Simulation summary

crystal	space group	system	theory	result	expt.
V2Ni3	I4/mmm	-	DFT-r2SCAN	density 8.126 g/cm3; mean distance to the closest neighbouring atom 2.494 Å; unit-cell parameter a 2.501 Å; c-axis lattice parameter 18.16 Å; average Ni-site bond length (12 nearest neighbors) 2.518 Å	-
CoAu2SnIn	P3m1	spins alternating (10-11) planes	DFT-PBEsol	density 12.20 g/cm3; mean distance to the closest neighbouring atom 2.655 Å	-
Sr2YScAg4Zn4	C2/m	-	DFT-r2SCAN	density 6.078 g/cm3; mean distance to the closest neighbouring atom 2.817 Å; unit-cell parameter a 17.05 Å; unit cell dimension b 4.573 Å; c-axis lattice parameter 7.929 Å; angle between the a and c axes of the conventional cell 117.7 deg	-
ScInAl2N4	P4/mmm	-	DFT-r2SCAN	density 5.373 g/cm3; mean distance to the closest neighbouring atom 2.178 Å; unit-cell parameter a 4.375 Å; c-axis lattice parameter 4.356 Å; average Al-site bond length (6 nearest neighbors) 2.184 Å	-
CrMn2Cu	Fm-3m	-	DFT-r2SCAN	density 6.965 g/cm3; mean distance to the closest neighbouring atom 2.594 Å; unit-cell parameter a 5.990 Å; average Cu-site bond length (8 nearest neighbors) 2.594 Å	-
V4Cd5O12	C2/c	-	DFT-r2SCAN	density 6.111 g/cm3; mean distance to the closest neighbouring atom 2.012 Å; unit-cell parameter a 8.977 Å; unit cell dimension b 8.913 Å; c-axis lattice parameter 13.61 Å; angle between the a and c axes of the conventional cell 107.0 deg	-
PbBi2S4	Cmcm	-	DFT-r2SCAN	density 6.795 g/cm3; mean distance to the closest neighbouring atom 2.800 Å; unit-cell parameter a 4.030 Å; unit cell dimension b 13.24 Å; c-axis lattice parameter 13.80 Å; average Pb-site bond length (6 nearest neighbors) 3.061 Å	PbBi2S4 (galenabismuthite, Pnma): density = 7.04 g/cm³ (298 K, specific gravity)
In3Se2S2	C2/m	-	DFT-r2SCAN	density 5.344 g/cm3; mean distance to the closest neighbouring atom 2.662 Å; unit-cell parameter a 14.71 Å; unit cell dimension b 3.918 Å; c-axis lattice parameter 6.748 Å; angle between the a and c axes of the conventional cell 115.2 deg	-
Rb2SiH6	Fm-3m	-	DFT-HSE06	density 2.518 g/cm3; mean distance to the closest neighbouring atom 1.896 Å; unit-cell parameter a 8.148 Å; average Rb-site bond length (12 nearest neighbors) 2.913 Å	a = 8.157 Å (powder X-ray diffraction)
CaAuAs	P4/nmm	-	DFT-r2SCAN	density 7.878 g/cm3; mean distance to the closest neighbouring atom 2.893 Å; unit-cell parameter a 4.293 Å; c-axis lattice parameter 7.134 Å; minimum distance from Au to any other atom 2.824 Å	-
KUF6	R-3	-	DFT-PBEsol	density 4.950 g/cm3; mean distance to the closest neighbouring atom 2.171 Å; unit-cell parameter a 7.603 Å; c-axis lattice parameter 7.861 Å; average K-site bond length (12 nearest neighbors) 2.992 Å	-
Ga3NAs2	Imm2	-	DFT-r2SCAN	density 5.626 g/cm3; mean distance to the closest neighbouring atom 2.137 Å; unit-cell parameter a 3.740 Å; unit cell dimension b 11.27 Å; c-axis lattice parameter 5.225 Å; average Ga-site bond length (first coordination sphere) 2.043 Å	-
LaBaO2Br	I4mm	-	DFT-r2SCAN	density 5.340 g/cm3; mean distance to the closest neighbouring atom 2.639 Å; unit-cell parameter a 4.203 Å; c-axis lattice parameter 13.67 Å	-
Ru2CoCu5	P3m1	-	DFT-r2SCAN	density 9.835 g/cm3; mean distance to the closest neighbouring atom 2.539 Å; unit-cell parameter a 2.589 Å; c-axis lattice parameter 16.83 Å; average Co-site bond length (12 nearest neighbors) 2.563 Å	-
PtBi2SnO6	R3	-	DFT-r2SCAN	density 9.731 g/cm3; mean distance to the closest neighbouring atom 2.164 Å; unit-cell parameter a 5.852 Å; c-axis lattice parameter 14.29 Å; average Bi-site bond length (6 nearest neighbors) 2.412 Å	-
Mg3Pb5S8	R3m	-	DFT-r2SCAN	density 4.797 g/cm3; mean distance to the closest neighbouring atom 2.598 Å; unit-cell parameter a 4.081 Å; c-axis lattice parameter 98.31 Å; average Pb-site bond length (4 nearest neighbors) 2.868 Å	-